Simulation summary

WC predicts that ordered Sc0.25Al0.75N (Amm2, orthorhombic) (under 20 GPa) has a computed band gap of 2.7 eV.
PBEsol gives KTlSeS (Ima2, orthorhombic) (uniaxially strained by +2.25% along [010]) (remark: without LO-TO splitting) a top optical phonon of 267 cm⁻¹.
PBEsol gives HfTiGe2O8 (I-4, tetragonal) a highest zone-centre vibration of the computed cell of 777.7 cm⁻¹ and an energy of mixing from HfGeO4 and TiGeO4 in the I41/a structure of 14.06 meV/atom.
r2SCAN gives BaSr5SSe3Te2 (Cm, monoclinic) a volume of 33 Å³ per atom.
PBEsol gives CaZn2Ge2 (C2/m, monoclinic) an energy of formation of -0.4 eV per atom.
r2SCAN predicts that BaAsF (Cmcm) has a volume of 24 Å³ per atom.
r2SCAN gives TiIrCu (Cmcm, orthorhombic) a lowest optical phonon at the zone centre (negative if imaginary) of 54.08 cm⁻¹.
r2SCAN predicts that BaSrPt2Ge6 (Amm2) (-1% uniaxial strain along [001]) has a lattice constant a of 6.448 Å, a lattice constant b of 6.491 Å, a lattice constant c of 10.06 Å, a density of 8.285 g/cm³, a mean distance to the nearest neighbour of 2.681 Å and a shortest distance from Ge to its first shell of neighbours of 2.497 Å.
PBEsol predicts that SrMg2PAs (Cm) has a volume of 24 Å³ per atom.
r2SCAN predicts that Ba5Sb2OSe (P4/mmm, tetragonal) has a mean electron mass of 0.27 electron masses.
r2SCAN predicts that BaBiBS4 (C2/m) has a volume of 26 Å³ per atom. Experimentally, it has a volume of 24.76 Å³/atom (293 K, diffraction).
PET-OMat-S (machine-learned potential) predicts that HgMgSe2 (Pmc21) has an energy of formation of -0.7 eV per atom.
HSE06 predicts that Mg2HfZrN4 (P2/m, monoclinic) (+3.6% (010) biaxial strain) has a computed band gap of 2.0 eV.
HSE06 predicts that In2AlGaSe4 (Cm, monoclinic) has a mean electron mass of 0.28 electron masses.
r2SCAN predicts that Hg2Be2SSe3 (P3m1, trigonal) has a hole mass (harmonic mean over directions) of 0.220 m_e.
SCAN0 predicts that InGaAlAs3 (P3m1, trigonal) (uniaxially strained by -1.5% along [0001]) has a computed band gap of 1.9 eV.
HISS gives CaPdAl6 (P4/mmm, tetragonal) (-1.6% (001) biaxial strain) a lowest optical phonon at the zone centre (negative if imaginary) of 112.3 cm⁻¹.
HSE06 predicts that KGaPH (P3m1, trigonal) has a volume of 20 Å³ per atom.
HISS gives CsKPdI4 (Pmmm) a hole mass (harmonic mean over directions) of 0.862 m_e, a shear modulus (Hill average) of 4.37 GPa, a Young's modulus (Hill average) of 11.15 GPa, a highest zone-centre vibration of the computed cell of 213.0 cm⁻¹, a Poisson's ratio (Hill average) of 0.276 and a longitudinal speed of sound in a polycrystal of 1.897 km/s.
PBEsol+D3(BJ) gives rutile GeO2 (uniaxially strained by +0.8% along [001]) an energy relative to the unstrained cell of 0.814 meV/atom and a uniaxial stress, positive in tension of 3.437 GPa.
PBEsol predicts that CaTlInBr4 (Cm, monoclinic) has a longitudinal speed of sound in a polycrystal of 2.068 km/s, a transverse speed of sound in a polycrystal of 1.206 km/s and an elastic Debye temperature of 123.8 K.
r2SCAN predicts that LiCa2AgBr6 (R3, rhombohedral) (with the lattice vectors of LiCa2AgCl6) has a lowest optical phonon at the zone centre (negative if imaginary) of 50.26 cm⁻¹, a mean electronic relative permittivity of 3.681, a long-wavelength refractive index (mean over directions) of 1.919 and a birefringence (extraordinary less ordinary index) of -0.003.
r2SCAN gives AlPTe3Se (P1) (remark: doubtful) a mean electronic relative permittivity of 8.399 and a long-wavelength refractive index (mean over directions) of 2.898.
TASK gives SnH (P-3m1, trigonal) a computed smallest direct gap of 0.672 eV.
WC predicts that NaBiS2 (R-3m, rhombohedral) has a volume of 30 Å³ per atom.
r2SCAN predicts that TaW2N3 (R32, rhombohedral) has a resistivity at 300 K of 30 μΩ cm.
N12 predicts that Cs2KRbPt2C4 (Cm) has an energy of mixing from CsRbPtC2 and CsKPtC2 in the P3m1 structure of -0.050 meV/atom.
r2SCAN gives In2Al3P4Sb (Cm, monoclinic) a volume of 24 Å³ per atom.
rVV10 gives Bi3AsSe3Te3 (R3m, rhombohedral) a computed smallest direct gap of 0.160 eV.
HSE06+D3(BJ) gives Al2InGaTe2SeS (Cm, monoclinic) a hole mass (harmonic mean over directions) of 0.380 m_e, a shear modulus (Hill average) of 17.09 GPa, a Young's modulus (Hill average) of 43.28 GPa, a highest zone-centre vibration of the computed cell of 394.8 cm⁻¹, an energy of mixing from In3GaTe2SeS and Al3GaTe2SeS in the Cm structure of -5.694 meV/atom and a Poisson's ratio (Hill average) of 0.267.
r2SCAN+D3(BJ) predicts that LuSbI6 (C2, monoclinic) has a hole mass (harmonic mean over directions) of 1.014 m_e.
r2SCAN gives CuCdGaS3 (Cm, monoclinic) (-1.5% (001) biaxial strain) a lowest optical phonon at the zone centre (negative if imaginary) of 55.91 cm⁻¹.